DD-r2SCANH gives trigonal strontium nitride hydride [P-3m1, No. 164] a computed smallest direct gap of 3.007 eV. HSE06 gives triclinic BeAl2Te3Se [P1, No. 1] (-1.5% uniaxial strain along [100]) a computed smallest direct gap of 2.433 eV. HSE06+D3(BJ) gives triclinic PCl2Br [P1, No. 1] (on the lattice of AsCl2Br) a computed smallest direct gap of 3.750 eV. HISS gives tetragonal zinc mercury telluride ZnHg2Te3 [I-4m2, No. 119] a computed smallest direct gap of 0.843 eV. r2SCAN+SOC gives Cs2CaCd2S4 [C2/m] (-1.2% uniaxial strain along [100]) a computed smallest direct gap of 2.450 eV. HISS predicts that AlB5P5As [Pm] has a computed smallest direct gap of 0.957 eV. B1WC gives trigonal ZrSn2S4Se2 [P3m1, No. 156] (at 1 GPa) a computed smallest direct gap of 2.044 eV. Experimentally, Bi2OS2 (P4/nmm) has an optical gap of 0.99 eV (from a Tauc plot that assumes a direct transition, at an unstated temperature, by diffuse reflectance, on a powder). mTASK predicts that orthorhombic Bi2OS2 [Ibam, No. 72] (+1.5% shear strain between [100] and [001]) has a computed smallest direct gap of 2.614 eV. vdW-DF3-opt2 predicts that rhombohedral Hf3Si4C7 [R3m, No. 160] has a computed smallest direct gap of 0.984 eV. HSE06+D3(BJ) gives tetragonal Au2BrI [P-42_1m, No. 113] (+1% uniaxial strain along [110], other dimensions held) a computed smallest direct gap of 2.726 eV, an energy relative to the unstrained cell of 0.236 meV/atom and a uniaxial stress, positive in tension of 0.253 GPa. B3LYP gives orthorhombic Al3PAs2 [Imm2, No. 44] (-3% biaxial strain in the (001) plane) a computed smallest direct gap of 2.893 eV. PBEsol gives Ag2CdGeTe2Se2 [C2] (+0.75% biaxial strain in the (100) plane) (remark: doubtful: the gap is so narrow that the bands may be crossed or inverted) a computed smallest direct gap of 0.041 eV. HSE06 gives rhombohedral strontium carbonate [R3m, No. 160] (-1.5% uniaxial strain along [0001]) a computed smallest direct gap of 6.547 eV, an energy relative to the unstrained cell of 0.622 meV/atom and a uniaxial stress, positive in tension of -0.700 GPa. HISS predicts that Pb5SnTe6 [C2/m] has a computed smallest direct gap of 0.991 eV, a hole mass (harmonic mean over directions) of 0.107 m_e, a shear modulus (Hill average) of 28.97 GPa, a Young's modulus (Hill average) of 71.39 GPa, a Poisson's ratio (Hill average) of 0.232 and a longitudinal speed of sound in a polycrystal of 3.256 km/s. PBEsol+D3(BJ) predicts that TeO3 [Pnna] has a computed smallest direct gap of 1.463 eV. WC predicts that rhombohedral potassium metaniobate [R3m, No. 160] has a computed smallest direct gap of 3.173 eV. BEEF-vdW gives monoclinic K3La3S3Te2Se [Cm, No. 8] a computed smallest direct gap of 2.358 eV. Experimentally, unstrained I (Cmce) has a band gap of 1.3 eV. LDA predicts that monoclinic elemental iodine [P2/c, No. 13] (+1% biaxial strain in the (001) plane) has a computed smallest direct gap of 0.831 eV. r2SCAN+rVV10+SOC gives monoclinic lanthanum lutetium yttrium oxide LaLuY2O6 [Pm, No. 6] (+1% uniaxial strain along [100]) a computed smallest direct gap of 4.463 eV. HSE03 gives monoclinic AgInS2O8 [C2/m, No. 12] a computed smallest direct gap of 4.489 eV. GLLB-SC gives orthorhombic barium phosphide Ba5P4 [Cmce, No. 64] (+3% biaxial strain in the (001) plane, other dimensions held) a computed smallest direct gap of 2.495 eV. r2SCAN predicts that triclinic indium aluminum gallium phosphide In2AlGa3P6 [P1, No. 1] has a computed smallest direct gap of 1.911 eV. In the lab, Sn3SSe5 (alloy, P-3m1) at ambient pressure shows an optical gap of 1.41 eV (300 K, piezoreflectance). HSE06+D3(BJ) predicts that trigonal Sn3SSe5 [P3m1, No. 156] (at 2 GPa) has a computed smallest direct gap of 1.573 eV. Experimentally, HfO2 (P21/c) has a smallest direct gap of 5.61 eV (monoclinic, powder, 300 K, diffuse reflectance). PBE0 gives monoclinic hafnium dioxide a computed smallest direct gap of 6.498 eV. HSE06 predicts that tetragonal sodium lithium sulfide NaLiS [P4_2/mmc, No. 131] has a computed smallest direct gap of 4.146 eV. r2SCAN gives tetragonal rubidium rhenium oxide Rb3ReO4 [I-42m, No. 121] (on the lattice of Cs3ReO4) a computed smallest direct gap of 2.320 eV. HSE06 predicts that hexagonal scandium indium selenide ScInSe2 [P6_3/mmc, No. 194] has a computed smallest direct gap of 1.734 eV, a hole mass (harmonic mean over directions) of 0.212 m_e, a shear modulus (Hill average) of 26.44 GPa, a Young's modulus (Hill average) of 66.13 GPa, an elastic constant C11 of 78.28 GPa and an elastic constant C12 of 24.34 GPa. HSE06 gives trigonal beryllium zinc selenide BeZnSe2 [P3m1, No. 156] a computed smallest direct gap of 3.377 eV. HSE06 gives rhombohedral Cd2Zn4S5Se [R3m, No. 160] a computed smallest direct gap of 2.338 eV. HISS predicts that Sn4SSe2Te [R3m] has a computed smallest direct gap of 0.379 eV. When TeO2 (alpha-TeO2 (paratellurite), P41212) is measured, the smallest direct gap is 3.79 eV (powder, diffuse reflectance spectroscopy). HSE06 predicts that orthorhombic tellurium(IV) oxide [P2_12_12_1, No. 19] has a computed smallest direct gap of 4.269 eV. sX-LDA gives trigonal indium gallium aluminum nitride In2Ga3AlN6 [P3m1, No. 156] a computed smallest direct gap of 1.406 eV.